At the hybrid DFT (HSE06) level, NpIr2Si2 (neptunium iridium silicide) (P4/nmm) (remark: not the ground state) shows a density of states within about 0.2 eV of the Fermi level of 0.508 states/eV per atom, a spin polarisation near the Fermi level of 15.40 % and a largest spin moment on one atom of 3.629 μB.

According to DFT (r2SCAN), FeMnO3 (iron manganese oxide) (P2_1/m) (at 8 GPa) has a largest spin moment on one atom of 3.743 μB.

At the hybrid DFT (HSE06) level, As3B2In2N (Amm2) (remark: doubtful: it relaxed to a cell whose proportions differ from the given one's by over 8%) shows a volume of 19 Å³ per atom.

According to DFT-PBEsol, intermetallic FeCo4Ga (C2/m) has a net moment of 1.4 μB per atom.

Experiment gives Sr2Pd2Al (Fdd2) a = 10.415, b = 15.582, c = 6.044 Å (293 K, diffraction, on the paper's own axes). According to DFT (r2SCAN), intermetallic Sr2Pd2Al (Fdd2) has a lattice constant a of 10.42 Å, a lattice constant b of 15.70 Å, a lattice constant c of 6.049 Å, a density of 5.575 g/cm³, a mean distance to the nearest neighbour of 2.794 Å and a shortest distance from Pd to its first shell of neighbours of 2.545 Å.

According to TM, Hf8NiGe3 (hafnium nickel germanide) (P422) (+4.5% shear strain between [100] and [001]) has a density of states within about 0.4 eV of the Fermi level of 0.790 states/eV per atom.

At the MACE-MPA-0 (machine-learned potential) level, VAu2 (Cmcm) (+1.2% biaxial strain in the (010) plane) (remark: doubtful) shows an energy relative to the unstrained cell of 4.055 meV/atom and a mean in-plane stress, positive in tension of 3.144 GPa.

According to B1WC, CsNaOsO4 (cesium sodium osmium oxide) (I-4) has a calculated smallest direct gap of 2.421 eV.

At the HISS level, Cu4LiAl (C2/m) (+1% uniaxial strain along [001]) (remark: doubtful: it relaxed to a cell whose proportions differ from the given one's by over 8%) shows a volume of 13 Å³ per atom.

At the PET-MAD-S 1.6 (machine-learned potential) level, In4Se3 (tetraindium triselenide) (Pnnm) shows an energy of formation of -0.6 eV per atom.

At the DFT-PBEsol level, Sn3GeSi8 (Cm) shows a density of states within about 0.4 eV of the Fermi level of 0.128 states/eV per atom.

At the r²SCAN+SOC level, Zr4Ti2NbBi (Amm2) shows a volume of 21 Å³ per atom.

At the DFT (r2SCAN) level, SnGe3Se3Te (Amm2) shows a volume of 25 Å³ per atom.

According to DFT (r2SCAN), SiGeC2 (P3m1) (at 2 GPa) has a calculated smallest direct gap of 3.678 eV.

According to DFT-PBEsol, Mg2CoCu3O6 (magnesium cobalt copper oxide) (Pm) (spins up-up-down) has a density of states within about 0.4 eV of the Fermi level of 0.576 states/eV per atom, a spin polarisation near the Fermi level of -11.26 % and a largest spin moment on one atom of 1.697 μB.

According to DFT (r2SCAN), Fr2NiF5 (P4/mmm) (on the lattice of Fr2PdF5) has a largest spin moment on one atom of 0.935 μB.

At the PET-OMat-S+D3(BJ) (machine-learned potential) level, Ca4BiTe2Br (Cccm) shows a shear modulus (Hill average) of 23.35 GPa, a Young's modulus (Hill average) of 58.11 GPa, a highest zone-centre vibration of the computed cell of 223.7 cm⁻¹, an energy relative to the I4/mmm order of 17.58 meV/atom, a Poisson's ratio (Hill average) of 0.244 and a longitudinal speed of sound in a polycrystal of 3.829 km/s.

At the sX-LDA level, intermetallic HfTaNb (P3m1) shows a density of states within about 0.2 eV of the Fermi level of 1.097 states/eV per atom and a mean Fermi velocity of 3.584 10⁵ m/s.

At the DFT-PBEsol level, LuHfN2 (R-3m) (on the lattice of YHfN2) shows a density of states within about 0.2 eV of the Fermi level of 0.221 states/eV per atom and a mean Fermi velocity of 8.908 10⁵ m/s.

According to DFT (r2SCAN), intermetallic W4Fe (I4/m) (on the lattice of Cr4Fe) has a density of states within about 0.2 eV of the Fermi level of 0.589 states/eV per atom, a spin polarisation near the Fermi level of 16.50 % and a largest spin moment on one atom of 1.623 μB.

According to MACE-MPA-0 (machine-learned potential), BeHgPbSe4 (beryllium mercury lead selenide) (Ama2) has a transverse speed of sound in a polycrystal of 1.215 km/s and an elastic Debye temperature of 133.7 K.

At the PBEsol+SOC level, intermetallic PuIn2 (Cmmm) (remark: not the ground state) shows a net moment of 0.0 μB per atom.

At the vdW-DF level, Ca2ZrO4 (calcium zirconium oxide) (I4/mmm) shows a hole mass (harmonic mean over directions) of 1.469 m_e.

According to HSE12+SOC, CuNb2Sb3 (copper niobium antimonide) (P-4m2) has a density of states within about 0.2 eV of the Fermi level of 0.389 states/eV per atom.

At the DFT (r2SCAN) level, intermetallic Ru3Ir2Co7 (P3m1) shows a volume of 12 Å³ per atom.

According to DFT (r2SCAN), intermetallic Zr8Co6PdPt (P2/m) has a bulk modulus of 140 GPa.

According to DFT (r2SCAN), ClCoIO2Sr2 (I4mm) has a density of 4.887 g/cm³, a mean distance to the nearest neighbour of 2.470 Å, a lattice constant a of 4.066 Å, a lattice constant c of 17.62 Å and a mean distance from the Co site to its 4 nearest neighbours of 2.035 Å.

At the SCAN0 level, Hg3Se2Te2Zn (R3m) shows a calculated smallest direct gap of 0.524 eV.

At the DFT (LDA) level, Ba2SrS3 (barium strontium sulfide) (P-3m1) shows a volume of 29 Å³ per atom.

According to TPSS, Sc3Co2Al4 (P-6) (spins alternating (0001) planes) has a density of states within about 0.2 eV of the Fermi level of 0.556 states/eV per atom, a spin polarisation near the Fermi level of -5.55 % and a largest spin moment on one atom of 0.626 μB.

According to DFT-PBEsol, BaF2 (P63/mmc) (at 8 GPa) has a mean electron mass of 0.55 electron masses.

According to HSE06@PBE, MgSn5O6 (P4mm) (+1% biaxial strain in the (001) plane) has a calculated band gap of 1.1 eV.